{"formula": "ordered Mg0.5Hg0.5S", "sg": "P4/mmm, #123", "xc": "PET-OMat-S (machine-learned potential)", "elastic modulus C44 [GPa]": 31.63, "ν (Hill average)": 0.300, "polycrystalline longitudinal sound velocity [km s⁻¹]": 4.304, "aggregate shear-wave velocity VS [km s⁻¹]": 2.299, "Debye characteristic temperature from elastic data [K]": 281.6}
{"formula": "Fe2Ni3Ag3", "sg": "P4mm, #99", "xc": "EAM (force field)", "remark": "doubtful: it relaxed to a cell whose proportions differ from the given one's by over 8%", "elastic modulus C44 [GPa]": 73.28}
{"formula": "AuCuSnBi", "sg": "P3m1, #156", "xc": "PET-OMat-S (machine-learned potential)", "elastic modulus C44 [GPa]": 18.23, "ν (Hill average)": 0.398, "polycrystalline longitudinal sound velocity [km s⁻¹]": 2.911, "aggregate shear-wave velocity VS [km s⁻¹]": 1.201, "Debye characteristic temperature from elastic data [K]": 142.4}
{"formula": "wurtzite GaSb", "sg": "P63mc", "experiment": "GaSb (F-43m): Knoop hardness 448 kgf/mm² (single crystal), longitudinal speed of sound 4.3 km/s, transverse speed of sound 2.52 km/s, Debye temperature 266 K; GaSb (zincblende, F-43m): Poisson's ratio 0.31", "xc": "PBE", "remark": "doubtful", "elastic modulus C44 [GPa]": 23.31, "ν (Hill average)": 0.244, "HV (empirical estimate) [GPa]": 4.287, "polycrystalline longitudinal sound velocity [km s⁻¹]": 3.973, "aggregate shear-wave velocity VS [km s⁻¹]": 2.311, "Debye characteristic temperature from elastic data [K]": 245.9}
{"formula": "ordered In0.4Ga0.6P", "sg": "R3m, #160", "xc": "PET-OMat-S (machine-learned potential)", "elastic modulus C44 [GPa]": 34.42}
{"formula": "ordered In0.5Ga0.25Al0.25Sb", "sg": "R3m, #160", "xc": "PBE", "elastic modulus C44 [GPa]": 20.50, "ν (Hill average)": 0.267, "HV (empirical estimate) [GPa]": 3.425, "polycrystalline longitudinal sound velocity [km s⁻¹]": 3.747, "aggregate shear-wave velocity VS [km s⁻¹]": 2.114, "Debye characteristic temperature from elastic data [K]": 217.7}
{"formula": "ordered Mg0.25Cd0.5Zn0.25S", "sg": "P3m1, #156", "xc": "PET-OMAD-S (machine-learned potential)", "elastic modulus C44 [GPa]": 16.24, "ν (Hill average)": 0.357, "polycrystalline longitudinal sound velocity [km s⁻¹]": 4.647, "aggregate shear-wave velocity VS [km s⁻¹]": 2.194, "Debye characteristic temperature from elastic data [K]": 259.3}
{"formula": "GaTaO4", "sg": "I41/amd", "xc": "MACE-MPA-0 (machine-learned potential)", "elastic modulus C44 [GPa]": 67.56, "ν (Hill average)": 0.344, "polycrystalline longitudinal sound velocity [km s⁻¹]": 6.661, "aggregate shear-wave velocity VS [km s⁻¹]": 3.252, "Debye characteristic temperature from elastic data [K]": 484.2}
{"formula": "fluorite-type AuIn2", "experiment": "Debye temperature 187 K", "xc": "PBEsol", "elastic modulus C44 [GPa]": 25.05, "ν (Hill average)": 0.358, "polycrystalline longitudinal sound velocity [km s⁻¹]": 3.147, "aggregate shear-wave velocity VS [km s⁻¹]": 1.478, "Debye characteristic temperature from elastic data [K]": 173.6}
{"formula": "B2AlSb3", "sg": "I-4m2, #119", "xc": "PET-OMat-S (machine-learned potential)", "elastic modulus C44 [GPa]": 28.67, "ν (Hill average)": 0.304, "HV (empirical estimate) [GPa]": 4.970, "polycrystalline longitudinal sound velocity [km s⁻¹]": 4.749, "aggregate shear-wave velocity VS [km s⁻¹]": 2.518, "Debye characteristic temperature from elastic data [K]": 298.7}
{"formula": "AlBAs2", "sg": "P-6m2, #187", "xc": "PBE+D3(BJ)", "remark": "doubtful", "elastic modulus C44 [GPa]": 8.93, "ν (Hill average)": 0.290}
{"formula": "ordered MgSn0.5Ge0.5O3", "sg": "R3, #146", "xc": "rigid-ion Morse (force field)", "elastic modulus C44 [GPa]": 107.9, "ν (Hill average)": 0.276, "polycrystalline longitudinal sound velocity [km s⁻¹]": 8.019, "aggregate shear-wave velocity VS [km s⁻¹]": 4.463, "Debye characteristic temperature from elastic data [K]": 678.0}
{"formula": "niobium arsenide", "sg": "I4_1md, #109", "case": "same cell size and shape as NbP", "experiment": "unstrained NbAs (Weyl semimetal phase, I41md): Debye temperature 450 K (single crystal, calorimetric, thermal relaxation calorimetry)", "xc": "PBEsol", "elastic modulus C44 [GPa]": 86.92, "ν (Hill average)": 0.321, "polycrystalline longitudinal sound velocity [km s⁻¹]": 6.794, "aggregate shear-wave velocity VS [km s⁻¹]": 3.490, "Debye characteristic temperature from elastic data [K]": 466.3}
{"formula": "ordered InP0.6As0.4", "sg": "R3m, #160", "xc": "GFN1-xTB (tight binding)", "elastic modulus C44 [GPa]": 15.95, "ν (Hill average)": 0.357, "HV (empirical estimate) [GPa]": 2.929, "polycrystalline longitudinal sound velocity [km s⁻¹]": 4.173, "aggregate shear-wave velocity VS [km s⁻¹]": 1.970, "Debye characteristic temperature from elastic data [K]": 219.6}
{"formula": "L12 titanium trialuminide", "experiment": "TiAl3 (I4/mmm): Poisson's ratio 0.16 (single crystal), Debye temperature 681 K (single crystal, 295 K, from elastic constants, ultrasonic velocities)", "xc": "PBEsol", "elastic modulus C44 [GPa]": 83.48, "ν (Hill average)": 0.227, "polycrystalline longitudinal sound velocity [km s⁻¹]": 7.813, "aggregate shear-wave velocity VS [km s⁻¹]": 4.644, "Debye characteristic temperature from elastic data [K]": 615.4}
{"formula": "gold", "sg": "Fm-3m, #225", "experiment": "C44 42 GPa (fcc), Poisson's ratio 0.44 (293 K), longitudinal speed of sound 3.39 km/s, transverse speed of sound 1220 m/s, Debye temperature 165 K (fcc)", "xc": "revPBE", "elastic modulus C44 [GPa]": 24.81, "ν (Hill average)": 0.433, "polycrystalline longitudinal sound velocity [km s⁻¹]": 2.901, "aggregate shear-wave velocity VS [km s⁻¹]": 0.996, "Debye characteristic temperature from elastic data [K]": 127.4}
{"formula": "bcc chromium", "experiment": "C44 100.8 GPa (single crystal, 300 K), Poisson's ratio 0.21 (isotropic), longitudinal speed of sound 6.65 km/s (polycrystal, 293 K), transverse speed of sound 3980 m/s (A2 (bcc), 323 K), Debye temperature 630 K (calorimetric, low-temperature limit)", "xc": "r2SCAN", "elastic modulus C44 [GPa]": 111.9, "ν (Hill average)": 0.284, "polycrystalline longitudinal sound velocity [km s⁻¹]": 7.826, "aggregate shear-wave velocity VS [km s⁻¹]": 4.297, "Debye characteristic temperature from elastic data [K]": 635.1}
{"formula": "Mn2AgZn", "sg": "P4/mmm", "xc": "PET-OMat-S (machine-learned potential)", "remark": "not the ground state", "elastic modulus C44 [GPa]": 64.78, "ν (Hill average)": 0.294, "polycrystalline longitudinal sound velocity [km s⁻¹]": 4.245, "aggregate shear-wave velocity VS [km s⁻¹]": 2.294, "Debye characteristic temperature from elastic data [K]": 308.2}
{"formula": "Cs4MnAs2Cl12", "sg": "R-3m, #166", "xc": "PET-OMat-S+D3(BJ) (machine-learned potential)", "elastic modulus C44 [GPa]": 9.23}
{"formula": "rock-salt SnAs", "sg": "Fm-3m", "xc": "PBEsol", "elastic modulus C44 [GPa]": 23.15}
{"formula": "wurtzite AlAs", "sg": "P63mc", "case": "on the lattice of GaAs", "experiment": "unstrained AlAs (F-43m): longitudinal speed of sound 5.7 km/s (approximate, derived from GaAs/AlAs superlattice line frequencies with elastic model, along growth axis, Raman folded acoustic phonons); unstrained AlAs (cubic, F-43m): Debye temperature 417 K (300 K); unstrained AlAs (zincblende, F-43m): Poisson's ratio 0.3", "xc": "GFN1-xTB (tight binding)", "elastic modulus C44 [GPa]": 20.78, "ν (Hill average)": 0.193, "polycrystalline longitudinal sound velocity [km s⁻¹]": 4.366, "aggregate shear-wave velocity VS [km s⁻¹]": 2.694, "Debye characteristic temperature from elastic data [K]": 306.4}
{"formula": "Cd3S2Te", "sg": "I-4m2", "xc": "PET-OMAD-S (machine-learned potential)", "elastic modulus C44 [GPa]": 18.86, "ν (Hill average)": 0.373, "polycrystalline longitudinal sound velocity [km s⁻¹]": 3.682, "aggregate shear-wave velocity VS [km s⁻¹]": 1.655, "Debye characteristic temperature from elastic data [K]": 183.8}
{"formula": "CoNi4Si10", "sg": "I4/mmm, #139", "xc": "SevenNet-l3i5 (machine-learned potential)", "elastic modulus C44 [GPa]": 32.14}
{"formula": "In2GaPSb2", "sg": "P3m1, #156", "xc": "PBE", "elastic modulus C44 [GPa]": 22.31, "ν (Hill average)": 0.270, "HV (empirical estimate) [GPa]": 3.660, "polycrystalline longitudinal sound velocity [km s⁻¹]": 3.869, "aggregate shear-wave velocity VS [km s⁻¹]": 2.171, "Debye characteristic temperature from elastic data [K]": 229.3}
{"formula": "Hg3S2Se", "sg": "P3m1", "xc": "MACE-MPA-0+D3(BJ) (machine-learned potential)", "elastic modulus C44 [GPa]": 8.93, "ν (Hill average)": 0.398, "polycrystalline longitudinal sound velocity [km s⁻¹]": 2.957, "aggregate shear-wave velocity VS [km s⁻¹]": 1.216, "Debye characteristic temperature from elastic data [K]": 136.1}
{"formula": "PbTiO2Se", "sg": "P4/mmm, #123", "xc": "SevenNet-0 (machine-learned potential)", "elastic modulus C44 [GPa]": 25.20, "ν (Hill average)": 0.309, "polycrystalline longitudinal sound velocity [km s⁻¹]": 5.008, "aggregate shear-wave velocity VS [km s⁻¹]": 2.635, "Debye characteristic temperature from elastic data [K]": 345.4}
{"formula": "TlAlSb2", "sg": "P-4m2, #115", "case": "same cell size and shape as InAlSb2", "xc": "MACE-MPA-0+D3(BJ) (machine-learned potential)", "elastic modulus C44 [GPa]": 22.11, "ν (Hill average)": 0.376, "polycrystalline longitudinal sound velocity [km s⁻¹]": 3.625, "aggregate shear-wave velocity VS [km s⁻¹]": 1.615, "Debye characteristic temperature from elastic data [K]": 171.5}
{"formula": "Cs2FI", "sg": "R-3m, #166", "xc": "PET-MAD-S 1.6 (machine-learned potential)", "elastic modulus C44 [GPa]": 11.64}
{"formula": "BiSb5Se6", "sg": "P3m1, #156", "xc": "MACE-MPA-0+D3(BJ) (machine-learned potential)", "elastic modulus C44 [GPa]": 24.26}
{"formula": "TaWC", "sg": "P3m1, #156", "case": "same cell size and shape as HfWC", "xc": "PET-OMAD-S (machine-learned potential)", "elastic modulus C44 [GPa]": 67.65, "ν (Hill average)": 0.305, "polycrystalline longitudinal sound velocity [km s⁻¹]": 4.654, "aggregate shear-wave velocity VS [km s⁻¹]": 2.465, "Debye characteristic temperature from elastic data [K]": 342.4}
{"formula": "ScTi6W", "sg": "P-6m2, #187", "xc": "PET-OMAD-S (machine-learned potential)", "elastic modulus C44 [GPa]": 32.41}
{"formula": "AgCrSeTe", "sg": "R3m, #160", "xc": "SevenNet-0 (machine-learned potential)", "elastic modulus C44 [GPa]": 2.58}